Simulation summary

Formula; Space group; Method; Atomic volume [Å^3/atom]; observed
Ti₃S; Cmcm; HSE06; 15; -
HfTi₂FeOs₂Al₆; Imm2; AM05; 14; -
ZnInAl₃; Cm; HSEsol; 19; -
NiCu; Pm3̄m; r²SCAN+rVV10; 11; -
KCaAs; P4/nmm; r2SCAN; 33; -
SrAuGe₃; I4mm; SOGGA; 21; -
B2 NiMn; Pm-3m; MEAM (force field); 12; volume 13.23 Å³/atom (diffraction)
Co₄SnSi₇; P4̄3m; PET-OMAD-S (machine-learned potential); 13; -